First-principles data

crystal & space group & system & method & remark & magnetic moment [μB/atom] & experiment \\
\hline
Ba2TiMnSe6 & P-3m1 & +1.5% biaxial strain in the (0001) plane & PBEsol & not the ground state & 0.3 & - \\
Ba$_{4}$CoCuO$_{6}$ & C2/m, monoclinic & - & sX-LDA & doubtful & 0.2 & - \\
trigonal Li₃CeBi₂ & P3̄m1 & (101̄0) plane strained biaxially by +0.75% & WC & - & 0.2 & - \\
MgCeSn & I4/mmm, tetragonal & +3% (100) biaxial strain & PBEsol & - & 0.3 & - \\
Co$_{8}$B$_{3}$C & P422, tetragonal & - & MS0 & - & 0.9 & - \\
PbMnBr$_{2}$I$_{2}$ & C2/m, monoclinic & lattice parameters set to PbCdBr$_{2}$I$_{2}$ values & r2SCAN+rVV10 & - & 0.8 & - \\
CoPt$_{3}$ & C2/m, monoclinic & +1.2% (001) biaxial strain & r2SCAN & - & 0.8 & unstrained Co0.25Pt0.75 (Pm-3m): saturation moment per atom = 0.7 μB \\
C38-type manganese aluminum germanide & - & +2% strain along [001], no Poisson relaxation & vdW-DF-cx & - & 0.7 & unstrained MnAlGe (Cu2Sb type, P4/nmm): saturation moment per atom = 0.567 μB (spontaneous moment) \\